Within r2SCAN+D3(BJ), NbF5 (I4/m) is found to have a ΔH<sub>f</sub> of -3.26 eV per atom. In experiments on NbF5 (C2/m), the formation enthalpy is -1813.8 kJ/mol (298 K).
WS<sub>3</sub> (P4/ncc) was studied in PET-OMat-S (machine-learned potential) (remark: doubtful: it relaxed to a cell whose proportions differ from the given one's by over 8%), where its ΔH<sub>f</sub> equals -0.25 eV per atom.
HfMoCSi (R3m) was studied in PET-OMat-S (machine-learned potential), where its ΔH<sub>f</sub> equals -0.39 eV per atom.
Within r2SCAN meta-GGA, Ga<sub>5</sub>NP<sub>2</sub>As<sub>2</sub> (R3m) is found to have a ΔH<sub>f</sub> of -0.32 eV per atom.
RuIrGa<sub>2</sub> (P4/mmm) was studied in DFT-LDA, where its ΔH<sub>f</sub> equals -0.41 eV per atom.
HfZrTi<sub>2</sub>S<sub>8</sub> (Pm) was studied in DFT (PBE) (remark: doubtful: it includes the strain energy of another functional's geometry), where its ΔH<sub>f</sub> equals -1.37 eV per atom.
Within WC, HfTi<sub>3</sub>Si<sub>4</sub> (Pmmm) (remark: doubtful: it includes the strain energy of another functional's geometry) is found to have a ΔH<sub>f</sub> of -0.57 eV per atom.
Within rSCAN, Ag<sub>5</sub>PdSn<sub>2</sub> (Pmm2) (remark: doubtful: it includes the strain energy of another functional's geometry) is found to have a ΔH<sub>f</sub> of -0.08 eV per atom.
Sn<sub>6</sub>SSe<sub>3</sub>Te<sub>2</sub> (C2/m) was studied in DFT (PBEsol), where its ΔH<sub>f</sub> equals -0.37 eV per atom.
CdNi<sub>2</sub>O<sub>4</sub> (Fd-3m) was studied in BLYP (remark: doubtful: it includes the strain energy of another functional's geometry), where its ΔH<sub>f</sub> equals -1.04 eV per atom.
Within DFT (PBEsol), TiBi<sub>2</sub>AlO<sub>6</sub> (R3) is found to have a ΔH<sub>f</sub> of -2.15 eV per atom.
Within LAK, MoAs (P6<sub>3</sub>/mmc) is found to have a ΔH<sub>f</sub> of -0.17 eV per atom.
La<sub>2</sub>PbSnS<sub>6</sub> (I4/m) was studied in DFT (PBE), where its ΔH<sub>f</sub> equals -1.05 eV per atom.
Within r2SCAN meta-GGA, TiTaNb<sub>2</sub>N<sub>4</sub> (P4/mmm) (remark: doubtful: it includes the strain energy of another functional's geometry) is found to have a ΔH<sub>f</sub> of -1.31 eV per atom.
ScAl<sub>3</sub>C<sub>3</sub> (P-6m2) was studied in PET-OMat-S (machine-learned potential), where its ΔH<sub>f</sub> equals 0.20 eV per atom.
Within MACE-MPA-0 (machine-learned potential), TiNb (Pm-3m) is found to have a ΔH<sub>f</sub> of 0.08 eV per atom.
Sb<sub>2</sub>MnFeO<sub>6</sub> (R3) was studied in DFT (PBEsol), where its ΔH<sub>f</sub> equals -1.39 eV per atom.
Within SevenNet-l3i5 (machine-learned potential), KTaO<sub>3</sub> (R-3) is found to have a ΔH<sub>f</sub> of -2.66 eV per atom. In experiments on KTaO3 (perovskite, Pm-3m), the formation enthalpy is -2.919 eV/atom (powder, calorimetry).
AlNbO4 (P21) was studied in DFT (PBE), where its ΔH<sub>f</sub> equals -2.74 eV per atom.
Within rev-vdW-DF2, Ge<sub>2</sub>Y<sub>2</sub>Te<sub>5</sub> (P-3m1) is found to have a ΔH<sub>f</sub> of -0.79 eV per atom.
La<sub>2</sub>Au<sub>2</sub>MgSn (P3m1) was studied in PET-OMat-S (machine-learned potential), where its ΔH<sub>f</sub> equals -0.71 eV per atom.
Sr<sub>2</sub>HfTaO<sub>6</sub> (I4/m) was studied in DFT (PBE) (remark: doubtful: it includes the strain energy of another functional's geometry), where its ΔH<sub>f</sub> equals -3.16 eV per atom.
Au8S (Immm) (started as Imm2) was studied in DFT (PBEsol), where its ΔH<sub>f</sub> equals 0.27 eV per atom.
PtCoO<sub>2</sub> (R-3m) was studied in DFT (PBE), where its ΔH<sub>f</sub> equals -0.86 eV per atom.